{"formula": "ScSbO4", "sg": "Cmmm", "xc": "PBEsol, at 300 K with vibrations", "volume at 300 K with vibrations by PBEsol [Å³ per atom]": 11.96}
{"formula": "CaPtO3", "sg": "Cmcm", "xc": "PBEsol, at 300 K with vibrations", "volume at 300 K with vibrations by PBEsol [Å³ per atom]": 11.41, "expt.": "volume = 11.40 Å³/atom (diffraction)"}
{"formula": "CoUC2", "sg": "P4/nmm", "xc": "PBEsol, at 300 K with vibrations", "volume at 300 K with vibrations by PBEsol [Å³ per atom]": 10.75}